DFT results

According to hybrid DFT (HSE06), a (110)-oriented Sc4AsSe4 surface in I4/m, no. 87 (18.0 Å film) has a calculated band-gap energy of 0.00 eV. At the hybrid DFT (HSE06) level, a (100)-cut slab of YTe2 (about 11 Å thick, with Se for the outermost Te) shows a calculated band-gap energy of 0.00 eV. According to evGW@r2SCAN, Ca2ScIn3O8 in Cm has a calculated band-gap energy of 4.62 eV. At the DFT (r2SCAN) level, a (010)-cut slab of NbPd2 (about 10 Å thick, with Ni for the outermost Pd) shows a calculated band-gap energy of 0.00 eV. At the DFT (LDA) level, hafnium germanate in P4/nbm, no. 125 shows a calculated band-gap energy of 3.93 eV. According to hybrid DFT (HSE06), a (001)-oriented CsInBr2 surface in C2/c, no. 15 (6.7 Å film) has a calculated band-gap energy of 3.10 eV. According to HSE06+D3(BJ), W3Se2S3Te in Cm, no. 8 has a calculated band-gap energy of 1.42 eV. At the r2SCAN+rVV10 level, a (010)-oriented BaNiGe surface in Pnma, no. 62 (4.2 Å film) shows a calculated band-gap energy of 0.28 eV. At the hybrid DFT (HSE06) level, Fr8HfZrTe8 in Amm2 shows a calculated band-gap energy of 2.92 eV. At the r2SCAN+D3(BJ) level, TaRh3 in P63/mmc, no. 194 shows a calculated band-gap energy of 0.00 eV. At the HSE03 level, rhombohedral holmium oxyfluoride shows a calculated band-gap energy of 6.01 eV. According to r2SCAN+D3(BJ), a nanosheet of Hf2PtS3Se3 in Cm, no. 8 (2 layers) has a calculated band-gap energy of 1.14 eV. At the HSE12 level, Sn4C2AsSe in Amm2, no. 38 shows a calculated band-gap energy of 0.00 eV. At the hybrid DFT (HSE06) level, a (110)-oriented Ti3Ru2Cu surface in P4/mmm, no. 123 (8.6 Å film) shows a calculated band-gap energy of 0.00 eV. At the hybrid DFT (HSE06) level, the (10-10) surface of CaPt2In in P63/mmc (7.9 Å film) shows a calculated band-gap energy of 0.00 eV. At the hybrid DFT (HSE06) level, a (001)-oriented monoclinic cesium tin chloride surface in P21/c, no. 14 (7.7 Å film) shows a calculated band-gap energy of 3.70 eV. Measurements on CsSnCl3 (P21/c) find an optical gap of 3.33 eV (at room temperature, by UV-visible absorption spectroscopy, on a powder). At the r2SCAN+rVV10 level, a (010)-oriented FePt3Ni4 surface in Immm, no. 71 (3.7 Å film) shows a calculated band-gap energy of 0.00 eV. According to hybrid DFT (HSE06), DyRuAsO in P4/nmm, no. 129 has a calculated band-gap energy of 0.00 eV. At the hybrid DFT (HSE06) level, Cd4MgSTe4 in P1, no. 1 shows a calculated band-gap energy of 1.67 eV. According to HSE06+D3(BJ), a nanosheet of PdZrMoSe6 in Cm, no. 8 (2 layers) has a calculated band-gap energy of 0.00 eV. According to hybrid DFT (HSE06), a (100)-oriented trizinc diantimonide surface in P-1, no. 2 (12.7 Å film) has a calculated band-gap energy of 0.85 eV. According to DFT (PBEsol), Mn5Co in Cmmm (remark: doubtful) has a calculated band-gap energy of 0.00 eV. According to DFT (PBEsol), a (001)-oriented beryllium diphosphide surface in P21/c, no. 14 (10.3 Å film) has a calculated band-gap energy of 0.39 eV. At the hybrid DFT (HSE06) level, Pt5Se2S2 in Pc shows a calculated band-gap energy of 0.00 eV. At the DFT (LDA) level, Cs2BaZn2S4 in C2/m shows a calculated band-gap energy of 1.84 eV. According to hybrid DFT (HSE06), a (0001)-cut slab of Sc4Ir2Si (about 15 Å thick (on the ordered crystal's own axes), with Y for the outermost Sc) has a calculated band-gap energy of 0.00 eV. According to GAM, Fe3CoPtNi3 in Pmm2, no. 25 has a calculated band-gap energy of 0.00 eV. According to hybrid DFT (HSE06), a (010)-oriented VNiGe surface in P21/m, no. 11 (4.0 Å film) has a calculated band-gap energy of 0.00 eV. According to rev-vdW-DF2, a (100)-oriented CaCuPtGe2 surface in I-4m2, no. 119 (6.3 Å film) has a calculated band-gap energy of 0.00 eV. According to hybrid DFT (HSE06), Cd3PbS4 in Pm-3m, no. 221 has a calculated band-gap energy of 0.00 eV. At the DFT (PBEsol) level, Cs2ThBr6 in Fm-3m, no. 225 shows a calculated band-gap energy of 4.13 eV. At the DFT (r2SCAN) level, the (100) surface of BaAu2AgGa in I-4m2 (6.7 Å film) shows a calculated band-gap energy of 0.00 eV.